Formula, Symmetry, Case, Theory, Remark, Result, measured
MoNbN2 (11-20) surface, P-6m2, 4.4 Å film, PET-OMAD-S (machine-learned potential), -, surface formation energy 2.0 J/m^2, -
lithium chloride, Immm, "Se(Cl) center, under +1.5% of biaxial strain in the (110) plane, 1 in 27", DFT (PBEsol), -, substitution energy 3.5 eV, -
LaYTa2O8, P2, "Cl substituting for O (site 1 of 4), 6.25% Cl", HSE06@PBE, -, calculated largest gap near E_F 3.938 eV; calculated electronic gap between occupied and empty levels 1.716 eV; total spin magnetic moment of the cell 1 μB; maximum local spin moment 0.553 μB, -
wurtzite mercury selenide (11-20) surface, -, 6.5 Å film, DFT-LDA, doubtful: it includes the strain energy of another functional's geometry, surface formation energy 0.3 J/m^2, -
Al12W (001) surface, Im-3, 7.6 Å film, DFT (PBE), doubtful, mean density of states in a window of roughly ±0.2 eV centred on E_F 0.390 states/eV per atom, -
In2PN, P-4m2, -, r2SCAN meta-GGA, -, elastic-constant Debye temperature T_D 322.0 K, -
titanium orthosilicate (010) surface, Cmmm, 15.6 Å film, DFT-LDA, -, electron affinity 7.0 eV, -
MnVB2 (010) surface, Amm2, 9.0 Å film, DFT (PBEsol), doubtful, mean density of states in a window of roughly ±0.2 eV centred on E_F 0.948 states/eV per atom; maximum local spin moment 0.941 μB, -
Cd5S4Se, R3m, "(11-20) surface, 8.3 Å film", DFT (PBEsol), -, surface formation energy 0.4 J/m^2, -
AsPN2F4, Cm, -, PBEsol+D3(BJ), -, calculated largest gap near E_F 3.792 eV; calculated electronic gap between occupied and empty levels 3.792 eV, -
molybdenum diboride (10-10) surface, P63/mmc, 7.6 Å film, DFT (PBEsol), -, mean density of states in a window of roughly ±0.2 eV centred on E_F 0.341 states/eV per atom, -
SnSiGe2, Pmn21, -, MACE-MPA-0 (machine-learned potential), -, formation energy 0.1 eV/atom, -
lacunar spinel Ta4GaSe8, -, -, DFT (PBEsol), -, volume 21 Å3/atom, "volume 21.37 Å³/atom (293 K, diffraction)"
BiSb5Se3Te6, P1, "Te(Sb)^{0} center (site 2 of 5), 30-atom cell, from the pure elements", PBE+D4, doubtful: it includes the strain energy of another functional's geometry, E_f 0.9 eV, -
bismuth selenoiodide, Pnma, "Se(i)^{0} center, 24-atom cell", HSE06@PBE, -, calculated largest gap near E_F 1.549 eV; calculated electronic gap between occupied and empty levels 1.549 eV, "undoped BiSeI (SbSI type, Pnma): band gap 1.32 eV"
tetragonal BaNi2As2, I4/mmm, -, DFT (PBEsol), doubtful: it includes the strain energy of another functional's geometry, formation energy -0.7 eV/atom, -
elpasolite Cs2KScCl6, Fm-3m, "(110) surface, 15.7 Å film", DFT-LDA, -, calculated minimum direct energy gap 3.639 eV, -
3R-niobium disulfide, R3m, "freestanding sheet, 1 layer", r2SCAN+rVV10, -, electron work function 6.2 eV, -
CdCl2-type nickel chloride, R-3m, "freestanding sheet, 1 layer", DFT-LDA, -, net spin moment 0.7 μB/atom, -
thenardite (sodium sulfate), Fddd, -, DFT (PBEsol), -, volume 13 Å3/atom, volume 12.67 Å³/atom (diffraction)
Ge3Si, R3m, -, PBE+D3, -, calculated energy band gap 0.5 eV, -
AlGaNAs (11-20) surface, P3m1, 3.6 Å film, LDA+SOC, -, calculated energy band gap 2.2 eV, -
r-boron nitride, -, "freestanding sheet, 2 layers", DFT-LDA, doubtful, ionization potential (IP) 6.0 eV, -
VNb5As2, P-4m2, -, PET-OMAD-S (machine-learned potential), -, volume 16 Å3/atom, -